Simulation summary

PET-OMat-S (machine-learned potential) predicts that Ti$_{2}$N$_{2}$O (Cmc2$_{1}$) (+1% uniaxial strain along [100]) has a mean atomic volume of 16.6 Å³/atom.
r²SCAN predicts that AuAgO (P4/mmm) (at 2.5 GPa) has a mean atomic volume of 15.7 Å³/atom.
r²SCAN predicts that Hf$_{3}$CN$_{2}$ (C2/m) has a mean atomic volume of 11.8 Å³/atom.
SevenNet-l3i5 (machine-learned potential) gives Pt$_{2}$LaB (P6$_{2}$22) a mean atomic volume of 17.9 Å³/atom. Measurements on it find a volume of 17.38 Å³/atom (diffraction).
MACE-MPA-0 (machine-learned potential) gives AlGa2N3 (P3m1) a mean atomic volume of 11.3 Å³/atom.
r²SCAN predicts that PdPtTi$_{2}$Si$_{2}$ (Pmn2$_{1}$) (+1.2% uniaxial strain along [001]) has a mean atomic volume of 14.8 Å³/atom.
PET-MAD-S 1.6 (machine-learned potential) gives wurtzite AlAs (P63mc) a mean atomic volume of 22.9 Å³/atom. In the lab, AlAs (F-43m) shows a volume of 22.67 Å³/atom (diffraction).
PET-MAD-S 1.6+D3(BJ) (machine-learned potential) gives Sc3InN4 (C2/m) (C2/m order with 46% unlike pairs) a mean atomic volume of 11.5 Å³/atom.